{"compound": "YScGa₂N₄", "space_group": "P4mm, tetragonal", "method": "GGA-PBEsol", "remark": "without LO-TO splitting", "top optical phonon [cm-1]": 768}
{"compound": "chalcopyrite LiGaTe2", "space_group": "I-42d", "system": "at 1 GPa", "experimental value": "LiGaTe2 (chalcopyrite, I-42d) at ambient pressure: a = 6.338, c = 11.701 Å (300 K, powder XRD)", "method": "GGA-PBEsol", "lattice constant a [Å]": 6.242, "lattice constant c [Å]": 11.68, "density [g/cm³]": 4.844, "mean distance to the nearest neighbour [Å]": 2.628, "shortest distance from Te to its first shell of neighbours [Å]": 2.608, "longest distance from Te to its first shell of neighbours [Å]": 2.685}
{"compound": "CoCuAl₃", "space_group": "P3m1, trigonal", "method": "GGA-PBE", "density of states within about 0.2 eV of the Fermi level [states/eV per atom]": 0.274}
{"compound": "Ca₂ZnN₂", "space_group": "I4/mmm, tetragonal", "system": "external pressure of 4 GPa", "method": "PET-OMAD-S (machine-learned potential)", "lowest optical phonon at the zone centre (negative if imaginary) [cm⁻¹]": 156.2, "mean lattice thermal conductivity at 300 K [W/(m K)]": 11.81, "lattice thermal conductivity across the c axis at 300 K [W/(m K)]": 11.55, "lattice thermal conductivity along the c axis at 300 K [W/(m K)]": 12.32, "mean lattice thermal conductivity at 300 K with a single isotope of each element [W/(m K)]": 12.38}
{"compound": "ordered CdS₀.₇₅Se₀.₂₅", "space_group": "P4̄3m, cubic", "method": "PET-OMat-S (machine-learned potential)", "volume [Å³/atom]": 27}
{"compound": "CrB-type niobium monoboride", "space_group": "Cmcm, orthorhombic", "system": "+1% strain applied along the [010] axis", "experimental value": "unstrained NbB (Cmcm): volume 11.39 Å³/atom (diffraction)", "method": "GGA-PBE", "volume [Å³/atom]": 12}
{"compound": "Zr₃NbN₄", "space_group": "Cmmm, orthorhombic", "method": "GGA-PBEsol", "energy of formation [eV/atom]": -1.7}
{"compound": "wurtzite mercuric telluride", "space_group": "P6₃mc, hexagonal", "experimental value": "HgTe (F-43m): shear modulus 14.7 GPa, Young's modulus 39.4 GPa (290 K, Hill average from single-crystal stiffnesses)", "method": "LDA", "shear modulus (Hill average) [GPa]": 14.25, "Young's modulus (Hill average) [GPa]": 38.87, "elastic constant C11 [GPa]": 67.64, "elastic constant C12 [GPa]": 41.07, "elastic constant C13 [GPa]": 32.49, "elastic constant C33 [GPa]": 80.14}
{"compound": "3R-CuRhO₂", "system": "under biaxial strain of +1.6% in the (0001) plane, other dimensions fixed", "method": "HSE", "calculated smallest direct gap [eV]": 3.010}
{"compound": "NbPt", "space_group": "P63/mmc", "system": "on the lattice of NbCu", "method": "GGA-PBEsol", "resistivity times mean free path, ρλ (in the basal plane) [10⁻¹⁶ Ω m²]": 8.330, "resistivity times mean free path, ρλ (along c) [10⁻¹⁶ Ω m²]": 7.660}
{"compound": "Sc₄Cu₃Au", "space_group": "Im3̄m, cubic", "method": "PET-MAD-S 1.6 (machine-learned potential)", "energy of formation [eV/atom]": -0.4}
{"compound": "TaRuN", "space_group": "P4/nmm, tetragonal", "method": "GGA-PBEsol", "energy of formation [eV/atom]": -0.7}
{"compound": "NbMo", "space_group": "Pm3̄m, cubic", "method": "LAK", "volume [Å³/atom]": 18}
{"compound": "NiCu₂Al", "space_group": "F4̄3m, cubic", "method": "r²SCAN", "volume [Å³/atom]": 12}
{"compound": "SiC (silicon carbide)", "space_group": "P3m1, trigonal", "system": "ε_biax = -1.5% in the (0001) plane", "experimental value": "unstrained SiC (3C, F-43m): Debye temperature 1200 K (quoted as acoustic-phonon Debye temperature, approximate); unstrained SiC (phase not stated): transverse speed of sound 7700 m/s (ceramic, hot-pressed)", "method": "GGA-PBEsol", "transverse speed of sound in a polycrystal [km/s]": 7.319, "elastic Debye temperature [K]": 1100}
{"compound": "AlAs (aluminum arsenide)", "system": "external pressure of 1 GPa", "experimental value": "AlAs (F-43m) at ambient pressure: band gap 2.2 eV (298 K)", "method": "GLLB-SC", "calculated band gap [eV]": 2.5}